First-principles data

Mg5Se2Te3 in R3m
functional: r2SCAN
hole mass (harmonic mean over directions): 0.557 m_e

ZrSnSe4 in P-3m1, +2.4% biaxial strain in the (0001) plane
functional: HSE06@PBE
calculated band gap: 1.0 eV

K5AgTe3 in P-62m
functional: PBEsol
remark: without LO-TO splitting
top optical phonon: 146 cm-1

Mo4S5Se3 in Pm, Pm order with 35% unlike pairs
functional: PBE+D3(BJ)
energy relative to the Pm order with 50% unlike pairs: 5.061 meV/atom

rh-In2O3, -1% biaxial strain in the (11-20) plane
functional: HSE06@PBE
calculated band gap: 2.7 eV
experimental value: unstrained In2O3 (corundum (α), R-3c): optical gap 3.7 eV

AgInCl4 in C2/m, +0.75% biaxial strain in the (100) plane
functional: PBE+D3(BJ)
volume: 25 Å³/atom

rhombohedral BiFeO3
functional: PBEsol
calculated band gap: 0.8 eV

delta-AuSn in P63/mmc, +2% biaxial strain in the (10-10) plane
functional: r2SCAN
volume: 23 Å³/atom
experimental value: unstrained AuSn (P63/mmc): volume 22.35 Å³/atom (diffraction)

Hf2Zr3TaN6 in P3m1
functional: PBE
volume: 12 Å³/atom

Al2SbAs in P3m1
functional: HSE06
calculated smallest direct gap: 0.973 eV

AlBNP in P-6m2, at 4 GPa
functional: HSE06@PBE
calculated smallest direct gap: 1.166 eV

Pb2SnTiO6 in Pmm2
functional: revPBE
calculated band gap: 2.0 eV

InGa2YN4 in P-42m
functional: PBEsol
hole mass (harmonic mean over directions): 1.661 m_e
shear modulus (Hill average): 50.68 GPa
Young's modulus (Hill average): 136.4 GPa
elastic constant C11: 184.0 GPa
elastic constant C12: 125.9 GPa

Al2Cu in I4/mmm
functional: PBE
density of states within about 0.2 eV of the Fermi level: 0.364 states/eV per atom

LiMnAs in P4/nmm, +2% uniaxial strain along [110]
functional: r2SCAN
density of states within about 0.2 eV of the Fermi level: 0.504 states/eV per atom
spin polarisation near the Fermi level: -20.28 %
largest spin moment on one atom: 2.440 μB
experimental value: unstrained LiMnAs (tetragonal, antiferromagnetic, P4/nmm): ordered moment 3.72 μB (for Mn, 1.6 K, neutron powder diffraction)

AlInSe2Te in R3m
functional: PBE+D3(BJ)
density: 5.781 g/cm³
mean distance to the nearest neighbour: 2.701 Å
lattice constant a: 3.834 Å
lattice constant c: 28.92 Å
mean distance from the Al site to its 6 nearest neighbours: 2.642 Å

Zn2AsBr in R-3m
functional: MACE-MPA-0 (machine-learned potential)
remark: without LO-TO splitting
top optical phonon: 152 cm-1

NbTi3C4 in R-3m
functional: GFN1-xTB (tight binding)
elastic constant C44: 159.0 GPa

SnGe in F222
functional: PBEsol
energy of formation: 0.1 eV/atom

CoNi2Si6 in Immm
functional: PBE
energy of formation: -0.4 eV/atom

ZrSSe in P-6m2
functional: PBE+D3(BJ)
remark: doubtful
density of states within about 0.2 eV of the Fermi level: 0.217 states/eV per atom

LaAlO3 in Imma
functional: PBE
calculated band gap: 3.8 eV
experimental value: LaAlO3 (perovskite, R-3c): band gap 5.6 eV

FeCr2Se4 in C2/m, +3% biaxial strain in the (010) plane
functional: LDA
lattice constant a: 12.47 Å
lattice constant b: 3.151 Å
lattice constant c: 6.086 Å
density: 7.329 g/cm³
mean distance to the nearest neighbour: 2.360 Å
shortest distance from Se to its first shell of neighbours: 2.338 Å
experimental value: unstrained FeCr2Se4 (monoclinic, NiAs-related, C2/m): density 5.71 g/cm³ (X-ray)

Eu3FeO in Pm-3m, -1% biaxial strain in the (110) plane
functional: PBE
volume: 24 Å³/atom

sphalerite-type CdTe
functional: LDA
remark: without LO-TO splitting
top optical phonon: 151 cm-1
experimental value: highest zone-centre phonon 141 cm⁻¹ (Raman scattering)

CoNi3Si8 in Pmmm, +1.12% shear strain between [001] and [100]
functional: PET-OMat-S (machine-learned potential)
energy relative to the unstrained cell: 0.183 meV/atom
shear stress: 0.343 GPa

HfVN2 in P-3m1
functional: PBE
density of states at the Fermi level: 0.457 states/eV per atom
mean Fermi velocity: 3.281 10⁵ m/s
spin polarisation near the Fermi level: 16.51 %
largest spin moment on one atom: 0.963 μB

Ga2TeS in Ima2, -1.5% biaxial strain in the (001) plane
functional: PBE
lattice constant a: 6.248 Å
lattice constant b: 7.482 Å
lattice constant c: 9.029 Å
density: 4.707 g/cm³
mean distance to the nearest neighbour: 2.596 Å
shortest distance from S to its first shell of neighbours: 2.331 Å

Cs2Zn3ZrF12 in R-3m
functional: LDA
remark: doubtful
hole mass (harmonic mean over directions): 1.401 m_e

SnGe8Si in Cm, +1.5% biaxial strain in the (001) plane
functional: PBEsol
lattice constant a: 13.64 Å
lattice constant b: 4.121 Å
lattice constant c: 9.918 Å
density: 5.028 g/cm³
mean distance to the nearest neighbour: 2.464 Å
shortest distance from Sn to its first shell of neighbours: 2.603 Å

NaS in F-43m
functional: r2SCAN
remark: doubtful: it includes the strain energy of another functional's geometry
energy of formation: -0.2 eV/atom
experimental value: Na2S2 (P-62m): formation enthalpy -397 kJ/mol (298 K)

LiBeP in P4/nmm
functional: GW (G₀W₀@PBE)
calculated band gap: 2.0 eV